First-principles data

Calculations on MgCd2Se3 in P21 (+1% uniaxial strain along [010]) with mBJ yield a mean electron effective mass of 0.22 electron masses.
Calculations on zinc-blende BeS in F-43m (-3% uniaxial strain along [001]) with r²SCAN yield a mean electron effective mass of 0.37 electron masses.
With r²SCAN, we obtain for ordered Sn0.25Si0.75C in No. 8 a mean electron effective mass of 0.36 electron masses.
With GLLB-SC, we obtain for Ga2SrAs2 in No. 14 a mean electron effective mass of 0.36 electron masses.
With GGA-PBEsol, we obtain for LaScO3 (lanthanum scandate) in No. 156 a mean electron effective mass of 1.01 electron masses.
Calculations on ordered Ge1.5Si1.5N4 in No. 5 (+2.4% (010) biaxial strain, out-of-plane dimension fixed) with GGA-PBE yield a mean electron effective mass of 0.30 electron masses.
With GGA-PBEsol, we obtain for ordered Ga0.75Al0.25N in No. 156 (biaxially strained by +1% in the (10-10) plane) a mean electron effective mass of 0.20 electron masses.
Calculations on antiferrodistortive strontium titanate (-3% (001) biaxial strain, out-of-plane dimension fixed) with GLLB-SC yield a mean electron effective mass of 0.81 electron masses. In the lab, unstrained SrTiO3 (I4/mcm) shows an electron mass of 1.5 m_e (single crystal, quantum oscillations).
Calculations on SnZrHf2O8 in No. 1 (uniaxial strain ε = +2.4% along [001]) with r²SCAN yield a mean electron effective mass of 1.36 electron masses.
With r²SCAN, we obtain for PtK2C2 in No. 164 a mean electron effective mass of 0.26 electron masses.
With GGA-PBEsol, we obtain for alpha-silicon nitride (-2.25% (0001) biaxial strain, out-of-plane dimension fixed) a mean electron effective mass of 0.66 electron masses. When Si3N4 (amorphous) is measured, the electron mass is 0.5 m_e (film, approximate value).
With GGA-PBEsol, we obtain for an isolated sheet of GaIn5Te2Se4 a mean electron effective mass of 0.17 electron masses.
Calculations on WMo3Te8 in Pmm2 (+2% uniaxial strain along [100], other dimensions held) with rev-vdW-DF2 yield a mean electron effective mass of 0.53 electron masses.
With r²SCAN, we obtain for alpha-bismuth ferrite (remark: doubtful) a mean electron effective mass of 4.27 electron masses.
Calculations on PbCd2S3 in Cc (-2.4% uniaxial strain along [010]) with GGA-PBEsol yield a mean electron effective mass of 0.65 electron masses.
With GGA-PBEsol, we obtain for Ge2SiN4 in Imma (+1.8% shear strain between [001] and [100]) a mean electron effective mass of 0.40 electron masses.
With GGA-PBEsol, we obtain for InGaO3 in Cm (+3.6% biaxial strain in the (001) plane) a mean electron effective mass of 0.17 electron masses.
With GGA-PBEsol, we obtain for FeVSb in No. 216 (in the NbFeSb lattice) a mean electron effective mass of 0.56 electron masses.
Calculations on SnS2 (tin disulfide) in No. 122 (shear strain of +3.6% between the [001] and [110] directions) with LDA yield a mean electron effective mass of 0.21 electron masses.
With mBJ, we obtain for Zn3CaO4 in No. 38 (biaxially strained by -2% in the (010) plane) a mean electron effective mass of 0.41 electron masses.
Calculations on Al2YLuO6 in No. 123 with GGA-PBE yield a mean electron effective mass of 0.47 electron masses.
With WC, we obtain for ordered Mg0.125Zn0.875O in No. 6 (uniaxial strain ε = -1% along [001]) a mean electron effective mass of 0.17 electron masses.
With GGA-PBEsol, we obtain for AlCu2ScO4 in No. 164 a mean electron effective mass of 0.60 electron masses.
With GLLB-SC, we obtain for AlGaSc2O6 in No. 187 a mean electron effective mass of 0.64 electron masses.
Calculations on argutite (germanium dioxide) (uniaxial strain ε = -0.8% along [100]) with GGA-PBE yield a mean electron effective mass of 0.21 electron masses.
Calculations on ordered Hf0.5Ti0.5S2 in No. 7 with PW91 yield a mean electron effective mass of 0.87 electron masses.
Calculations on SnSi2C3 in No. 119 with revPBE yield a mean electron effective mass of 0.30 electron masses.
With PBE+D3(BJ), we obtain for Mo2SSe2Te in No. 164 (remark: doubtful) a mean electron effective mass of 0.69 electron masses.
With GGA-PBEsol, we obtain for ordered ZnS0.2Te0.8 in No. 160 a mean electron effective mass of 0.11 electron masses.
With GGA-PBEsol, we obtain for PbK2GeO4 in No. 5 a mean electron effective mass of 1.37 electron masses.
Calculations on ZnMgH2F2 in No. 65 with GGA-PBEsol yield a mean electron effective mass of 0.43 electron masses.
With GGA-PBEsol, we obtain for Zn4Hg3MgS8 in No. 6 (uniaxial strain ε = +1.5% along [100]) a mean electron effective mass of 0.11 electron masses.